We ran r²SCAN on monoclinic Ge<sub>3</sub>SnSi<sub>2</sub>N<sub>8</sub> in C2 (remark: doubtful) and found that its hole conductivity effective mass (directional harmonic mean) is 1.401 m₀.
When In2GaAlSb4 in P-42m is calculated with PET-OMAD-S (machine-learned potential), the elastic stiffness coefficient c<sub>44</sub> is 30.33 GPa, the Poisson's ratio ν<sub>H</sub> in the Hill approximation is 0.275 and the H<sub>V</sub> (empirical estimate) is 3.506 GPa.
We ran PBE+D3(BJ) on a 2D sheet of rhombohedral Zr<sub>2</sub>TiS<sub>3</sub>Se<sub>3</sub> in R3 (2-layer) and found that its energy of cleavage is 0.47 J/m^2.
We ran r²SCAN on MnP-type PdSi in Pnma and found that its DOS within ~0.2 eV of E<sub>F</sub> is 0.220 states/eV per atom.
When the orthorhombic WMo (010) surface in Cmmm (d<sub>slab</sub> = 8.9 Å) is calculated with DFT-LDA, the work function Φ is 4.68 eV.
We ran GGA-PBE on the neutral Va<sub>Ru</sub> defect in tetragonal ruthenium oxide (RuO<sub>2</sub>) in P4<sub>2</sub>/mnm (24 atoms per supercell) and found that its DOS within ~0.4 eV of E<sub>F</sub> is 0.535 states/eV per atom.
We ran GFN1-xTB (tight binding) on GeSi2N4 in Cc and found that its calculated bandgap energy is 3.54 eV.
When Ti3O5 (Cmcm) is measured, a = 3.747, b = 9.465, c = 9.715 Å (diffraction, on the paper's own axes). When Ti3O5 (monoclinic, C2/m) is measured, the density is 4.24 g/cm³ (theoretical density). We ran GGA-PBEsol on Ti3O5 in Cmcm and found that its lattice parameter a is 3.759 Å, its length of lattice vector b is 9.742 Å, its lattice constant c is 9.905 Å, its crystallographic density D<sub>x</sub> is 4.095 g/cm^3, its mean distance to the closest neighbouring atom is 1.922 Å and its shortest interatomic distance d<sub>min</sub> is 1.895 Å.
In experiments on AlSb (F-43m), the smallest direct gap is 2.3 eV. When aluminium antimonide (AlSb) is calculated with r2SCAN+rVV10, the calculated minimum direct energy gap is 2.051 eV.
As measured, bulk ZnGeP2 (chalcopyrite, I-42d) has a smallest direct gap of 2.37 eV (300 K, A transition, pseudodirect material). When the (110) surface of chalcopyrite ZnGeP2 in I-42d (9.7 Å film) is calculated with r2SCAN+D3(BJ), the calculated minimum direct energy gap is 1.330 eV.
When Hf3Zr2Sn in Pmm2 is calculated with r²SCAN (remark: doubtful: it includes the strain energy of another functional's geometry), the formation energy from the elements is -0.12 eV/atom.
When hexagonal YAuGe in P6<sub>3</sub>mc is calculated with GGA-PBE, the formation energy from the elements is -0.86 eV/atom.